Calculated properties

compound & symmetry & system & method & volume [Å³ per atom] & measured \\
\hline
TiRuIrAl & P4mm & - & DFT (r2SCAN) & 14.0 & - \\
SiC & P-6m2 & - & DFT (PBE) & 9.1 & SiC (R3m): volume 10.33 Å³/atom (diffraction) \\
rutile NbO2 & - & at a pressure of 4 GPa & SevenNet-l3i5 (machine-learned potential) & 12.0 & NbO2 (I41/a) at ambient pressure: volume 11.72 Å³/atom (diffraction) \\
Sn2Si6C7Ge & P3m1 & +2.4% (0001) biaxial strain & GFN1-xTB (tight binding) & 13.3 & - \\
KCo2In9 & P6/mmm & at 0.5 GPa & PET-MAD-S 1.6 (machine-learned potential) & 23.2 & KCo2In9 (P6/mmm) at ambient pressure: volume 23.63 Å³/atom (293 K, diffraction) \\
BaFe2HfO6 & P4/mmm & - & DFT (r2SCAN) & 11.3 & - \\
VSiC2 & P3m1 & -0.8% (0001) biaxial strain & PET-OMAD-S (machine-learned potential) & 10.7 & - \\
W2S3Se & R3m & - & PBE+D3(BJ) & 17.9 & - \\
Cd2Zn3S3Se2 & R3m & - & DFT (PBE) & 23.9 & - \\
In2TeS & Fmmm & +2% (100) biaxial strain & DFT (PBE) & 31.9 & - \\
breithauptite (NiSb) & P63/mmc & +1.5% biaxial strain in the (0001) plane & PET-OMat-S (machine-learned potential) & 17.7 & unstrained NiSb (P63/mmc): volume 17.28 Å³/atom (diffraction) \\
alpha-GeTe & R3m & - & DFT (PBEsol) & 26.2 & GeTe (Fm-3m): volume 27.27 Å³/atom (diffraction) \\
AlB4N5 & R3m & +1% (10-10) biaxial strain & DFT (PBEsol) & 6.9 & - \\
PbGe15 & P3m1 & - & DFT (LDA) & 22.7 & - \\
MgPdF4 & Cmmm & +2% (010) biaxial strain & PET-MAD-S 1.6 (machine-learned potential) & 12.7 & - \\
sphalerite ZnTe & - & -1.5% (001) biaxial strain & Stillinger-Weber (force field) & 28.0 & unstrained ZnTe (F-43m): volume 28.22 Å³/atom (diffraction) \\